Computed values

We ran DFT (r2SCAN) on Ca3Ga3TaSi2O14 in P321 and found that its cell volume per atom is 12 Å³ per atom. As measured, it has a volume of 12.34 Å³/atom (293 K, diffraction). When As2Mg5O10 in #2 (no spin) is calculated with r2SCAN+U+rVV10, the cell volume per atom is 11 Å³ per atom.